DFT results

We ran PBEsol on Fe8Hf2MoW (P3m1) (remark: doubtful) and found that its volume is 12.4 Å³ per atom. In the lab, SiO2 (P41212) shows a volume of 14.35 Å³/atom (diffraction). When alpha-cristobalite SiO2 (P41212) is calculated with PBEsol, the volume is 14.9 Å³ per atom.